WNbC2 (space group Pmm2, no. 25), fixed WVC2 cell | PBEsol | phonon-limited resistivity at 300 K 15.1 μΩ cm
molybdenum phosphide (MoP) (space group P-6m2, no. 187) | r2SCAN | phonon-limited resistivity at 300 K 11.1 μΩ cm
TiNbAl2 (space group I-4m2, no. 119) | PBEsol | phonon-limited resistivity at 300 K 29.9 μΩ cm
iridium (Ir) | PBEsol | phonon-limited resistivity at 300 K 4.3 μΩ cm; vs expt.: resistivity = 4.93 μΩ cm (A1 (fcc), 273 K)
diyttrium carbide (Y2C) (space group R-3m, no. 166) | PBEsol | phonon-limited resistivity at 300 K 49.6 μΩ cm; vs expt.: resistivity = 446 μΩ cm (293 K)
rock-salt hafnium mononitride, -1.2% (110) biaxial strain | PBEsol | phonon-limited resistivity at 300 K 10.5 μΩ cm; vs expt.: unstrained HfN (Fm-3m): resistivity = 33 μΩ cm (295 K, handbook value)
3R-calcium disilicide | PBEsol | phonon-limited resistivity at 300 K 34.9 μΩ cm; vs expt.: resistivity = 33.2 μΩ cm (3-layer polytype, polycrystal, 273 K)
Ti2NbCN2 (space group P3m1) | PBEsol | phonon-limited resistivity at 300 K 23.5 μΩ cm
bcc tantalum metal, +0.5% (001) biaxial strain | PBEsol | phonon-limited resistivity at 300 K 12.6 μΩ cm; vs expt.: unstrained Ta (bcc, Im-3m): resistivity = 12.45 μΩ cm (298 K)
TaVN (space group P3m1, no. 156), fixed TaVC cell | r2SCAN | phonon-limited resistivity at 300 K 20.8 μΩ cm
W3Ti2 (space group I4/mmm, no. 139), fixed W3Mo2 cell | PBEsol | phonon-limited resistivity at 300 K 32.8 μΩ cm
hexagonal tungsten carbide, +1.2% uniaxial deformation along [0001] | r2SCAN | phonon-limited resistivity at 300 K 13.1 μΩ cm; vs expt.: unstrained WC (P-6m2): resistivity = 19.2 μΩ cm (printed as conductivity)